DFT results

formula; space group; case; theory; remark; bulk elastic modulus [GPa]; experimental value
Be3Al2Si6O18; P6/mcc; -; vdW-DF2; -; 163; bulk modulus = 181 GPa (beryl, 298 K, adiabatic, isotropic average)
kagome-staircase nickel orthovanadate; -; -; r2SCAN+D3; -; 152; bulk modulus = 139 GPa (orthorhombic kagome staircase, 298 K, third-order Birch-Murnaghan fit, synchrotron X-ray diffraction)
orthorhombic tin selenide; Pnma; geometry: r2SCAN-rVV10; RPA; "Reuss's bound; only a stand-in for this quantity"; 31; bulk modulus = 31 GPa (isothermal)
sphalerite-type cadmium selenide; -; -; vdW-DF-cx; -; 51; CdSe (P63mc): bulk modulus = 55 GPa